Calculated properties

With DD-r2SCANH with spin-orbit coupling, we obtain for NaCu7Ga8O16 (P1) a calculated band gap of 2.09 eV.

With DFT-r2SCAN, we obtain for Y2NiAl4Ge2 (I4/mmm) a density of 4.93 g/cm³, an energy above competing phases of -17 meV/atom, a cohesive energy of 4.58 eV/atom and a states at Fermi level of 0.33 per eV per atom.

With DFT-r2SCAN, we obtain for the (103) surface of V3Mn2Ru (P4/mmm) a surface energy of 2.37 J/m².

Experiment gives Sr2Si (Pnma) a volume of 33.35 Å³/atom (diffraction). Calculations on orthorhombic Sr2Si (Pnma) with DFT-r2SCAN yield a volume of 33.4 Å³ per atom.

Calculations on Y2PdIn (Fm-3m) with DFT-r2SCAN yield a shear modulus of 17 GPa and a Young's modulus of 46 GPa.

Calculations on the (10-14) surface of Ca7Zr8Ge(BO3)16 (R3) with DFT-r2SCAN yield a surface energy of 0.89 J/m².

With DFT-r2SCAN, we obtain for the (11-1) surface of Ag2GaAlO4 (P2/m) a surface energy of 0.89 J/m².

Measurements on SiP (Cmc21) find a band gap of 1.71 eV. Calculations on orthorhombic SiP (Cmc2_1) with DFT-HSE06 yield a calculated band gap of 1.85 eV.

With DFT-r2SCAN, we obtain for LaSbO (P21/m) a shear modulus of 27 GPa and a Young's modulus of 70 GPa.

Calculations on O_i in Ta3GaC (Cmcm) with DFT-r2SCAN yield a binding energy of one added O atom of 2.66 eV, a volume that one added O atom takes up of 7.2 Å³ and a change of the cell's net moment with one O atom added of 0.00 μB.

Calculations on the (110) surface of Mo2PtAs (C2/m) (slab: large) with learned potential, on a structure that it relaxed and DFT didn't yield an adsorption energy of N by a learned potential, on a structure that it relaxed and DFT didn't of -0.44 eV, an adsorption energy of O by a learned potential, on a structure that it relaxed and DFT didn't of -0.65 eV and an adsorption energy of N less that of O by a learned potential, on a structure that it relaxed and DFT didn't of 0.206 eV.

With DFT-r2SCAN, we obtain for La(CN2)F (Cmcm) a formation energy of -1.90 eV per atom.

Calculations on Ca7HgHf12O32 (Cm) with DFT-r2SCAN yield a formation energy of -3.50 eV per atom.

Calculations on the (111) surface of Pb15Zr16VO48 (P1) with DFT-r2SCAN (remark: perhaps lowered by a distortion) yield a surface energy of 0.87 J/m².

Calculations on La10Pb3Sb3 (P-62m) with r2SCAN+rVV10 yield a share of the equilibrium shape on {0001} of 6.3 %.

With SCAN, we obtain for MgMo2O7 (P21/c) a density of 3.49 g/cm³.

Calculations on Mn3Fe (Pmmm) (double counting: fixed, kelvin: 600) with r2SCAN+DMFT at 600 K with a fixed double counting, paramagnetic yield a paramagnet's gap by DMFT of 0.0 eV, a paramagnet's largest lasting local moment along one axis by DMFT of 2.59 μB and a largest instantaneous local moment along one axis by DMFT of 3.09 μB.

Calculations on Sn2O3 (R-3) with rev-vdW-DF2 yield a net magnetic moment of 0.00 μB per atom.

Calculations on interstitial O in HfTaC (Pnma) with DFT-r2SCAN yield a binding energy of one added O atom of 4.25 eV, a volume that one added O atom takes up of 0.7 Å³ and a change of the cell's net moment with one O atom added of 0.00 μB.

Calculations on NiSc24Se24S23 (P1) with DFT-r2SCAN yield a density of 4.04 g/cm³, an energy above competing phases of 119 meV/atom and a cohesive energy of 4.85 eV/atom.

Calculations on the (012) surface of BaSrAuSi3 (Fmmm) with DFT-r2SCAN yield a surface energy of 0.79 J/m².

Calculations on GdGaO3 (Pnma) with PBE0 yield a formation energy of -2.79 eV per atom.

Calculations on Hf2CP (P6_3/mmc) with DFT-r2SCAN yield a shear modulus of 138 GPa and a Young's modulus of 334 GPa.

Calculations on BiSbO4 (Pnna) with r2SCAN+rVV10 yield a net magnetic moment of 0.00 μB per atom.